{"compound": "CaAl2S4", "space_group": "I-4", "method": "DFT (PBEsol)", "volume [Å³/atom]": 22.0}
{"compound": "NdSbTe", "space_group": "P4/nmm", "method": "r2SCAN+rVV10", "volume [Å³/atom]": 29.8}
{"compound": "K₃Nb₂AsSe₁₁", "space_group": "Cc", "method": "r2SCAN+rVV10", "volume [Å³/atom]": 27.6, "measured": "volume = 27.76 Å³/atom (diffraction)"}
{"compound": "Rb₄Pt₂In", "space_group": "R3̄m", "method": "r2SCAN+rVV10", "volume [Å³/atom]": 39.6}
{"compound": "divanadium pentoxide (V₂O₅)", "space_group": "Pmc2₁", "method": "DFT (r2SCAN)", "volume [Å³/atom]": 13.6, "measured": "V2O5 (Pmmn): volume = 12.65 Å³/atom (diffraction)"}
{"compound": "Li3P2", "space_group": "R-3m", "method": "DFT (PBEsol)", "volume [Å³/atom]": 14.7}
{"compound": "Pd₄Se", "space_group": "P4̄2₁c", "method": "DFT (r2SCAN)", "volume [Å³/atom]": 15.8}
{"compound": "NaBaPO₄", "space_group": "P3m1", "method": "DFT (r2SCAN)", "volume [Å³/atom]": 14.1}
{"compound": "Ti2O3(OH)2·2H2O", "space_group": "P-1", "method": "DFT (r2SCAN)", "volume [Å³/atom]": 8.9}
{"compound": "SrPbS₂", "space_group": "P4/mmm", "method": "r2SCAN+rVV10", "volume [Å³/atom]": 26.7}
{"compound": "thallous borohydride (TlBH₄)", "space_group": "P6₃mc", "method": "DFT (r2SCAN)", "volume [Å³/atom]": 13.0}
{"compound": "barium diazide (Ba(N₃)₂)", "space_group": "C2/m", "method": "hybrid DFT (HSE06)", "volume [Å³/atom]": 18.2}
{"compound": "BiSbTeS₂", "space_group": "R3m", "method": "r2SCAN+rVV10", "volume [Å³/atom]": 27.9}
{"compound": "K₄BaP₂S", "space_group": "I4/mcm", "method": "DFT (r2SCAN)", "volume [Å³/atom]": 30.2}
{"compound": "ScSbCl6", "space_group": "R3", "method": "r2SCAN+rVV10", "volume [Å³/atom]": 27.4}
{"compound": "lanthanum(III) iodide (LaI₃)", "space_group": "Cmcm", "method": "r2SCAN+rVV10", "volume [Å³/atom]": 39.1}